First-principles data

At the MACE-MPA-0 (machine-learned potential) level, Au2InSn in Pmmn (initial space group Pmmn) shows a cell volume per atom of 23.6 Å³/atom. According to DSH, Na2LiCu3C6 in R32 (keeping the Na2LiAu3C6 lattice) has a calculated minimum vertical band gap of 4.822 eV and a median photon energy of the optical transitions of 8.665 eV. According to GGA-PBEsol, W2Mo2CrN5 in P3m1 (+0.75% axial strain in the [0001] direction) has a calculated band-gap energy of 0.00 eV. According to GGA-PBEsol, CrNbN2 in Cm has a unit cell dimension a of 5.005 Å, a lattice constant b of 2.953 Å, a unit-cell edge length c of 5.424 Å, a mass density of 7.505 g cm⁻³, a mean distance to the closest neighbouring atom of 2.087 Å and a lattice angle β of the conventional cell of 107.3 degrees. According to r²SCAN, NaLiSc2S4 in P3m1 has a hole effective mass (harmonic mean over directions) of 0.544 m₀. At the GGA-PBEsol level, V8CrRe in C2/m shows a cell volume per atom of 12.8 Å³/atom. According to TASK, Cs2FeBrF6 in I4/mmm has a magnetization M of 0.50 μB per atom. At the MACE-MPA-0 (machine-learned potential) level, Li3AsSe4 in P-43m (remark: without LO-TO splitting) shows a maximum zone-center phonon frequency (no LO-TO splitting) of 312 cm^-1. At the MACE-MPA-0 (machine-learned potential) level, TiNiPt2AlGa in Amm2 shows a relative energy taking the Pmm2 atomic ordering with 0% unlike-species pairs as zero of 1.464 meV atom⁻¹. At the GGA-PBEsol level, Hf3B2N in P-3m1 (-1.2% uniaxial strain along [0001]) shows a cell volume per atom of 12.8 Å³/atom. At the r²SCAN level, ε-Bi2O3 (-1% axial strain in the [100] direction) shows a cell volume per atom of 18.0 Å³/atom. In the lab, unstrained Bi2O3 (Pccn) shows a volume of 17.62 Å³/atom (293 K, diffraction). At the rSCAN level, a two-dimensional crystal of Ti2SSe3 shows a density of states N(E) averaged over approximately E_F ± 0.2 eV of 0.217 states/eV per atom. At the r2SCAN+rVV10 level, C4H5BrClN3 in P-1 ((001) plane strained biaxially by +1.5%) shows a cell volume per atom of 11.9 Å³/atom. Experiment gives unstrained C4H5BrClN3 (P-1) a volume of 11.97 Å³/atom (158 K, diffraction). According to r²SCAN, In3AuAl2Sb6 in Pmm2 has a cell volume per atom of 32.2 Å³/atom. According to r2SCAN+D3(BJ), C6H2F4 in P21/c has a lowest zone-center optical phonon frequency (negative if imaginary) of 32.45 cm^-1. According to HSE06+D3(BJ), VWS3Se in P3m1 has a density of states N(E) averaged over approximately E_F ± 0.4 eV of 0.098 states/eV per atom, a DOS spin polarization near E_F of -32.45 % and a highest spin magnetic moment among all atomic sites of 1.036 Bohr magnetons. At the GGA-PBEsol level, Ti2V4MoWSi4 in Cm shows a density of states N(E) averaged over approximately E_F ± 0.4 eV of 0.723 states/eV per atom. At the GGA-PBEsol level, Cd2SbCl in R3m (keeping the Cd2AsCl lattice) (remark: without LO-TO splitting) shows a maximum zone-center phonon frequency (no LO-TO splitting) of 215 cm^-1. According to HSE06+D3, GaS2 in P-1 has a bulk modulus K of 20 GPa. According to LDA, Pb2Li2STeF2 in P4mm has a hole effective mass (harmonic mean over directions) of 0.441 m₀. According to HSE12, MnAu5Al in P4/mmm has a density of states N(E) averaged over approximately E_F ± 0.4 eV of 0.240 states/eV per atom and a highest spin magnetic moment among all atomic sites of 4.698 Bohr magnetons. According to LAK, Hf3S2Te4 in P3m1 has a density of states N(E) averaged over approximately E_F ± 0.2 eV of 0.154 states/eV per atom. At the GGA-PBEsol level, Sb4Te3 in R-3m shows a G_VRH of 25.48 GPa, a Young's modulus (Voigt–Reuss–Hill average) of 64.13 GPa, a single-crystal elastic constant C11 of 82.11 GPa, a single-crystal elastic constant C12 of 27.26 GPa, a single-crystal elastic constant C13 of 31.97 GPa and a single-crystal elastic constant C33 of 56.15 GPa. At the MACE-MPA-0+D3(BJ) (machine-learned potential) level, AgIrS2 in P-3m1 shows a lowest zone-center optical phonon frequency (negative if imaginary) of 19.70 cm^-1. At the SevenNet-l3i5 (machine-learned potential) level, Sc5RuPd4 in P4/mmm (remark: without LO-TO splitting) shows a maximum zone-center phonon frequency (no LO-TO splitting) of 268 cm^-1. According to r²SCAN, La2GaTe in R-3m has a ΔH_f of -1.19 eV per atom. According to r²SCAN, TaNb2Mo3 in I4/mmm has a ΔH_f of -0.15 eV per atom. According to GGA-PBEsol, YSc2InN4 in P2/m (remark: doubtful) has a total (electronic + ionic) dielectric constant of 53.1. According to GGA-PBEsol, MnPt7Si2 in I4/mmm (-3% axial strain in the [001] direction) has a density of states N(E) averaged over approximately E_F ± 0.2 eV of 0.427 states/eV per atom, a DOS spin polarization near E_F of 9.44 %, a highest spin magnetic moment among all atomic sites of 3.742 Bohr magnetons, an energy difference ΔE with respect to the unstrained lattice of 8.709 meV atom⁻¹ and a longitudinal stress in uniaxial tension (+) or compression (−) of -6.149 GPa. According to MS0, MgSn3N in Pm-3m has a cell volume per atom of 21.3 Å³/atom. According to r²SCAN, RuSn2 in I4/mcm has a bulk modulus K of 133 GPa. At the GGA-PBEsol level, PbCd2ZnSe4 in P1 shows a hole effective mass (harmonic mean over directions) of 0.534 m₀ and a relative energy taking the Pm atomic ordering with 62% unlike-species pairs as zero of -14.04 meV atom⁻¹.